Calculated properties

[r2SCAN] Fe4 Ir1 (#87): cell volume per atom = 12 Å³/atom
[r2SCAN+rVV10] As1 Cd1 In1 S1 (#160): ρ = 5.20 g/cc, E_compound − E_competing phases = 20 meV per atom, cohesive energy = 3.08 eV per atom
[r2SCAN, from the optical spectrum] As1 Cr1 Ti1 (#189): ω_p,intra = 2.00 eV
[r2SCAN+U] cobalt pyrophosphate (#14) (remark: without scattering by spins): κ_ph,a (300 K, r2SCAN+U BTE) = 1.62 W/(m·K), b-axis lattice thermal conductivity κ_l at room temperature from Boltzmann transport theory at the r²SCAN+U level = 1.95 W/(m·K), c-axis lattice thermal conductivity at room temperature from the Boltzmann transport equation with r2SCAN+U = 1.44 W/(m·K), lattice thermal conductivity along the most conductive direction at room temperature (BTE, r2SCAN+U) = 1.95 W/(m·K), average lattice thermal conductivity of the isotopically pure crystal at room temperature (BTE, r2SCAN+U) = 1.68 W/(m·K)
[r2SCAN] Au2 La1 Pt1 (#15): calculated energy gap = 0.0 eV
[r2SCAN+rVV10] Li2CdI4 (Pnma), (100) surface: surface formation energy = 0.2 J m-2
[r2SCAN] Hf2 Ni1 (#140), (312) facet, non-spin-polarized: WF = 3.9 eV
[r2SCAN+rVV10] Zn8Te7S (F-43m): formation energy = -0.6 eV per atom
[r2SCAN] Cu2 Ge1 Hg1 S1 Se3 (#8), (11-1) facet: surface formation energy = 0.4 J m-2
[r2SCAN] SrSb3 (C2/m): cell volume per atom = 33 Å³/atom
[r2SCAN] Ba3MgO (Pm-3m): shear modulus μ = 14 GPa, Young's modulus = 35 GPa
[HSE06] CuPt-ordered In0.5Ga0.5P (#160): magnetic moment per atom = 0.0 μB/atom
[r2SCAN] Ce1 Ge3 Ti1 (#194) (remark: the magnetic order is undecided): magnetic moment per atom = 0.0 μB/atom [lab value: saturation moment per atom 0.344 μB (hexagonal perovskite BaNiO3-type, 2 K, magnetization)]
[r2SCAN] CuInSnS4 (Imma): r2SCAN phonon thermal conductivity in the a direction at room temperature from Boltzmann transport theory = 4.39 W/(m·K), r2SCAN lattice thermal conductivity κ_L in the b direction at room temperature from the phonon Boltzmann equation = 3.27 W/(m·K), κ_L along c at room temperature (r2SCAN-BTE) = 4.05 W/(m·K), κ-weighted median phonon MFP (r2SCAN, BTE, 300 K) = 82.8 nm, Tr(κ_L)/3 of the isotopically pure material at room temperature (BTE, r2SCAN functional) = 3.92 W/(m·K), four-phonon scattering fraction for heat-carrying modes at room temperature from the Boltzmann transport equation with r2SCAN = 10.9 %
[r2SCAN] Nd2Sn2O7 (Fd-3m) (remark: 4f levels left out): calculated energy gap = 3.5 eV [lab value: band gap 3.5 eV (pyrochlore)]
[ensemble Monte Carlo (on r2SCAN's valleys corrected by HSE06, with an input set by hand)] Ca2 Cd1 P2 (#36), bands: hse06, direction: fastest, kelvin: 300, field: 100, length: 50, height: 0.5 (remark: with an input chosen by hand): Monte Carlo electron mobility along the field = 310 cm²/Vs
[r2SCAN+U] Ca2CuSb2O8 (C2/m): shear modulus μ = 41 GPa, Young's modulus = 111 GPa
[r2SCAN] Co2 Er1 Si2 (#139): shear modulus μ = 111 GPa, Young's modulus = 271 GPa
[r2SCAN] ordered Mg0.75Cd0.25S (#215): ρ = 2.79 g/cc, E_compound − E_competing phases = 24 meV per atom, cohesive energy = 3.69 eV per atom
[r2SCAN] Hf8 Mn1 Te6 (#59): ρ = 9.87 g/cc, E_compound − E_competing phases = 12 meV per atom, cohesive energy = 5.20 eV per atom, density of states at the Fermi energy = 0.49 per eV per atom
[HSE06] Bi2 Ca2 O1 Sr2 (#139): calculated energy gap = 1.4 eV
[r2SCAN] Al3 Co4 Ti1 (#139): ρ = 6.39 g/cc, E_compound − E_competing phases = 14 meV per atom, cohesive energy = 4.85 eV per atom, density of states at the Fermi energy = 0.25 per eV per atom
[HSE06 with spin-orbit coupling where it matters, at 300 K] Br5 In1 Sn2 (#140): HSE06 electron DOS mass = 1.12 mₑ
[r2SCAN] Fe1 Ga2 Pt5 (#65), (221) facet: WF = 5.1 eV
[r2SCAN] Ba2 O16 Zr7 (#148) (remark: without LO-TO splitting): ω_max(Γ) = 758 1/cm
[r2SCAN+rVV10] Ca3 Li1 Te4 (#221): shear modulus μ = 13 GPa, Young's modulus = 35 GPa
[r2SCAN with the gap of HSE06, with independent particles] Ca3 O7 Ti2 (#63): imaginary refractive index k of the film at 193 nm = 1.24, n_film(193 nm) = 1.89
[r2SCAN+rVV10] Hg2SiF5 (Cm), (130) surface: surface formation energy = 0.3 J m-2
[r2SCAN] Fe2 Li1 N3 Sr2 (#15): highest Γ-point phonon frequency without LO–TO splitting = 655 1/cm, strongest IR peak intensity normalized to the sum of all IR intensities = 30 %, integrated intensity of the strongest infrared band = 1367 km/mol per formula unit, total integrated infrared absorption intensity per unit volume = 37.90 km/mol per Å³, wavenumber of the most intense infrared absorption band = 607 1/cm
[AMSET without the carriers' screening of phonons (r2SCAN's bands fitted to HSE06's, with spin-orbit coupling)] B2 Ga1 O6 Sc1 (#148): AMSET-calculated electron mobility μ_e at 900 K = 0.0 cm²/Vs, maximum n-type power factor at 900 K (AMSET) = 1.8 μW/(cm K²), Seebeck coefficient calculated with AMSET at 900 K and an electron concentration of 10¹⁹ cm⁻³ = -622 μV/K, zT_max (n-type, 900 K, assumed κ_lat) = 0.16, electron mobility μ_e at 900 K along the second-highest-mobility axis (AMSET) = 0.0 cm²/Vs, inverse electron lifetime due to polar phonons in the impurity-free crystal at 900 K = 1234.2 per ps
[DD-r2SCANH with spin-orbit coupling] Mg4CdSe5 (R3m): energy by which the lowest direct gap exceeds the band gap with the DD-r2SCANH functional = 0.00 eV
[r2SCAN] Fe2CrAl (Fm-3m), (111) surface: surface formation energy = 2.7 J m-2